Computed values

| compound | space group | case | method | remark | calculated smallest direct gap [eV] | measured |
|---|---|---|---|---|---|---|
| cubic TiSrO₃ | Pm-3m, No. 221 | +1.2% axial strain in the [111] direction | WC | - | 2.161 | unstrained TiSrO3 (cubic perovskite, Pm-3m): smallest direct gap = 3.75 eV |
| GaSc₂Y₂N₅ | R3m, No. 160 | lattice parameters set to Y₂Sc₂InN₅ values | PBE | - | 1.231 | - |
| cubic perovskite HgCsF₃ | Pm-3m, No. 221 | (001) plane strained biaxially by +2% | GW (G₀W₀@PBE) | - | 4.093 | - |
| CdSnTe₂ | R3m, No. 160 | - | HSE06@PBE | doubtful: the gap is so narrow that the bands may be crossed or inverted | 0.184 | - |
| Mg2ZnCdO4 | P-4m2 | -2% uniaxial strain along [110] | PBE+D3 | - | 1.424 | - |
| ordered Ge₀.₂Si₀.₈ | C2/m, No. 12 | uniaxially strained by +3% along [010], zero transverse strain | GFN1-xTB (tight binding) | - | 0.773 | - |
| ordered Cs₀.₅Na₀.₅Cl | R-3m, No. 166 | (0001) biaxial strain, ε∥ = +3%, ε⊥ = 0 | HSE06@PBE | - | 5.711 | - |
| ordered Ba₀.₅Sr₀.₅HfO₃ | P4/mmm, No. 123 | - | PBEsol | - | 3.678 | - |
| ZrGeSi₂O₈ | Cmm2, No. 35 | - | RPBE | - | 2.254 | - |
| ordered InGa₀.₅Al₀.₅O₃ | P-6m2, No. 187 | - | LDA | - | 2.354 | - |
| β-Si₃N₄ | P6₃/m, No. 176 | +2.4% axial strain in the [1-100] direction | HSE06@PBE | - | 6.074 | unstrained Si3N4 (γ, spinel, Fd-3m): band gap = 5.05 eV |
| cubic Na₂S | - | - | PBE0@PBE | - | 4.085 | - |
| SiSn | P63mc | - | PBEsol | doubtful: the gap is so narrow that the bands may be crossed or inverted | 0.121 | - |
| AgYK₂Br₆ | Fm-3m, No. 225 | - | PBE | - | 3.504 | - |
| Bi₂Te₃ | - | sheet, uniaxial Δa/a0 = +3% at fixed transverse dimensions, with a the shortest lattice vector | HSE06@PBE | - | 1.665 | - |
| sphalerite (ZnS) | - | +0.75% axial strain in the [111] direction | HSE06@PBE | - | 3.360 | unstrained ZnS (sphalerite, F-43m): band gap = 3.6 eV (at Γ) |
| InSc₂YN₄ | I4/mmm, No. 139 | - | GW (G₀W₀@PBE) | - | 1.591 | - |
| ordered PbZr₀.₅Ti₀.₅O₃ | P4/mmm, No. 123 | under 9 GPa | PBEsol | - | 1.604 | - |
| FeK₂O₃ | Cmcm, No. 63 | - | PBEsol | - | 0.513 | - |
| 2H-SiC | P63mc | +1.5% biaxial strain in the (0001) plane, other dimensions held | PBE0 | - | 5.553 | unstrained SiC (3C, F-43m): smallest direct gap = 5.8 eV (X5v-X1c critical point transition, assigned with band calculation, reflectivity) |
| pyrite-type PtP₂ | - | - | HSE06+D3(BJ)-ATM | - | 2.233 | - |
| hexagonal LiO | P63/mmc | +0.75% biaxial strain in the (0001) plane | LDA | - | 2.160 | unstrained LiO (P63/mmc): optical gap = 3.0 eV (powder, 295 K, UV/Vis diffuse reflectance) |
| Mo2SSe2Te | P3m1 | +1.5% biaxial strain in the (0001) plane, other dimensions held | GW (G₀W₀@LDA) | doubtful | 1.637 | - |
| CdSiO₃ | C2/m, No. 12 | (100) biaxial strain, ε∥ = -4.5%, ε⊥ = 0 | PBEsol | - | 2.239 | unstrained CdSiO3 (P21/c): band gap = 5.1 eV (powder, 10 K, synchrotron UV-VUV luminescence excitation edge) |